formula; space group; case; method; remark; result; experiment
Cr2MoN3; Immm; -; GGA-PBEsol; -; total magnetic moment per atom 0.76 μ_B/atom; -
InGaSe₂; R3m, rhombohedral; +2.4% uniaxial deformation along [112̄0]; PBE+D3(BJ); -; volume per atom 26.9 Å3/atom; -
Mg₃Zn₃S₅Se; P3m1, trigonal; -1.5% uniaxial deformation along [112̄0]; HSE06@PBE; -; theoretical Eg 2.82 eV; -
K₃TaO₈; I4̄2m, tetragonal; -; r²SCAN; -; volume per atom 15.0 Å3/atom; -
RhGe (rhodium germanide); Pnma, orthorhombic; +2.4% [001]/[010] shear strain; GGA-PBE; -; "density of states within about 0.2 eV of the Fermi energy 0.479 states/eV per atom; ΔE vs. the undeformed cell 2.003 meV atom⁻¹; shear stress τ 1.714 GPa"; -
CdZnSn4O10; Amm2; -; MACE-MPA-0 (machine-learned potential); -; "Voigt–Reuss–Hill shear modulus 44.28 GPa; polycrystalline Young's modulus (Hill) 119.4 GPa; VRH Poisson's ratio 0.348; longitudinal wave velocity of the polycrystalline aggregate 5.632 km/s; polycrystalline shear wave velocity 2.721 km/s; elastic Debye temperature θD 376.9 K"; -
SrAl₂SnO₆; R32, rhombohedral; -; LAK; -; theoretical Eg 1.32 eV; -
wurtzite indium arsenide; P6₃mc, hexagonal; -; GGA-PBEsol; doubtful; "second-order elastic constant C44 20.49 GPa; VRH Poisson's ratio 0.309; Vickers hardness (empirical model) 3.656 GPa; longitudinal wave velocity of the polycrystalline aggregate 4.002 km/s; polycrystalline shear wave velocity 2.103 km/s; elastic Debye temperature θD 228.5 K"; "InAs (F-43m): Poisson's ratio 0.3, Knoop hardness 330 kgf/mm², or 3.24 GPa (298 K), longitudinal speed of sound 4.2 km/s, transverse speed of sound 2.35 km/s; InAs (sphalerite, F-43m): Debye temperature 249 K (0 K)"
InAl4GaN6; P3m1; -; DFT-LDA; -; effective mass of electrons 0.34 m_0; -
wurtzite indium antimonide; -; -; GGA-PBEsol; doubtful; "second-order elastic constant C44 16.23 GPa; VRH Poisson's ratio 0.300; Vickers hardness (empirical model) 2.985 GPa; longitudinal wave velocity of the polycrystalline aggregate 3.492 km/s; polycrystalline shear wave velocity 1.867 km/s; elastic Debye temperature θD 190.5 K"; "InSb (F-43m): Poisson's ratio 0.298 (isotropic average of measured elastic constants), longitudinal speed of sound 3.59 km/s (293 K), transverse speed of sound 1.91 km/s (293 K), Debye temperature 202 K; InSb (sphalerite, F-43m): Vickers hardness 220 kgf/mm², or 2.16 GPa (square pyramid, H50)"
AgSrN; P42/mmc; -; PET-MAD-S 1.6 (machine-learned potential); without LO-TO splitting; highest-frequency Γ mode without LO–TO splitting 649 1/cm; -
PbSb2O6-type SrSb2O6; P-31m; +3% biaxial strain in the (0001) plane, other dimensions held; GGA-PBE; -; static dielectric constant ε0 10.9; -
YIn₂N₃; P3̄m1, trigonal; -; GGA-PBE; -; minimum optical phonon frequency ω_min at the Γ point (imaginary modes negative) 92.72 1/cm; -
InB₃N₂As₂; R3m, rhombohedral; external pressure of 16 GPa; GGA-PBEsol; -; "unit-cell edge length a 3.149 angstrom; unit-cell edge length c 31.29 angstrom; ρ 6.027 g/cc; mean NN distance 1.730 angstrom; shortest As–neighbor distance in the first coordination shell 1.953 angstrom; longest As–neighbour distance in the first coordination sphere 1.993 angstrom"; -
RbCuMnS₂; I4̄m2, tetragonal; +0.5% isotropic strain within the (100) plane; GGA-PBEsol; -; total magnetic moment per atom 0.00 μ_B/atom; -
TiFe6Ge6; P6/mmm; -; optB88-vdW; -; total magnetic moment per atom 0.73 μ_B/atom; -
Fe₄Co₃Ni; Im3̄m, cubic; -; PET-OMat-S (machine-learned potential); -; ΔEf -0.02 eV per atom; -
TaNbMo2Co12; P-6m2; -; LAK; doubtful; "density of states within about 0.4 eV of the Fermi energy 0.740 states/eV per atom; spin polarisation near the Fermi level -20.58 %; largest atomic spin magnetic moment 1.057 Bohr magnetons"; -
Na₂PtO₃; Fddd, orthorhombic; -; GGA-PBE; -; longest O–neighbour distance in the first coordination sphere 2.425 angstrom; -
MoTeO₆; Pmn2₁, orthorhombic; +2% biaxial strain in (010), no Poisson relaxation; GGA-PBE; doubtful; density of states within about 0.4 eV of the Fermi energy 0.207 states/eV per atom; -
YNbO₂Se₂; P4̄m2, tetragonal; -; GGA-PBE; -; ΔEf -1.32 eV per atom; -
TiTaC₂; P2/m, monoclinic; +1.5% uniaxial deformation along [001]; GGA-PBEsol; -; "density of states within about 0.4 eV of the Fermi energy 0.286 states/eV per atom; ΔE vs. the undeformed cell 3.518 meV atom⁻¹; axial stress under uniaxial loading (tensile positive) 7.278 GPa"; -
SnSi3Ge4; P-4m2; +0.8% uniaxial strain along [001]; GGA-PBE; -; minimum optical phonon frequency ω_min at the Γ point (imaginary modes negative) 55.08 1/cm; -
HgInGaTe₄; I4̄, tetragonal; +0.75% isotropic strain within the (001) plane; GGA-PBE; -; "reciprocal of the direction-averaged inverse hole effective mass 0.167 m_0; ΔE vs. the undeformed cell 0.323 meV atom⁻¹; half-trace of the in-plane stress tensor (compression negative) 0.192 GPa"; -
MgZnNF; P6̄m2, hexagonal; -3% isotropic strain within the (0001) plane; GGA-PBEsol; -; minimum optical phonon frequency ω_min at the Γ point (imaginary modes negative) 133.3 1/cm; -
Hf3Ti3AuAl2; Amm2; -; GGA-PBEsol; -; theoretical Eg 0.00 eV; -
HgSc₂S₄; P4̄2m, tetragonal; lattice fixed to that of HgGa₂S₄; GGA-PBE; -; "mean NN distance 2.433 angstrom; mean distance d_avg of the 4 nearest atoms from the Sc site 2.417 angstrom"; -
TiCoCuAl; P4mm, tetragonal; -; MACE-MPA-0 (machine-learned potential); doubtful: it relaxed to a cell whose proportions differ from the given one's by over 8%; "second-order elastic constant C44 80.09 GPa; VRH Poisson's ratio 0.338; longitudinal wave velocity of the polycrystalline aggregate 5.848 km/s; polycrystalline shear wave velocity 2.890 km/s; elastic Debye temperature θD 409.8 K"; -
CdZn₅O₆; P3m1, trigonal; -; AM05; -; theoretical Eg (direct) 0.247 eV; -
Sr2HfZrO6; Fm-3m; -; GGA-PBE; -; ΔEf -3.27 eV per atom; -
Zn2InAl3O8; Cm; -; PBE0@PBE; -; theoretical Eg (direct) 4.710 eV; -
InAl3O6; R3; -; GGA-PBE; -; reciprocal of the direction-averaged inverse hole effective mass 2.140 m_0; -